{"formula": "thallium gallium telluride", "sg": "#140", "lab value": "volume = 30.48 Å³/atom (diffraction)", "xc": "BLYP", "mean atomic volume [Å^3/atom]": 37}
{"formula": "Sr2ZnSn2OS6", "sg": "#113", "case": "at the r2SCAN geometry", "lab value": "band gap = 3.52 eV (tetragonal)", "xc": "DD-RSH-CAM with spin-orbit coupling", "computed VBM–CBM gap [eV]": 4.0}
{"formula": "K2CuNbS4", "sg": "#70", "lab value": "a = 5.585, b = 13.132, c = 23.126 Å (diffraction, on the paper's own axes)", "xc": "vdW-DF2", "a-axis lattice constant [Å]": 5.707, "length of lattice vector b [Å]": 13.399, "unit-cell parameter c [Å]": 23.387}
{"formula": "Cs2SnI6", "sg": "Fm-3m", "lab value": "a = 11.628 Å (cubic vacancy-ordered perovskite, powder XRD)", "xc": "BLYP", "a-axis lattice constant [Å]": 12.567}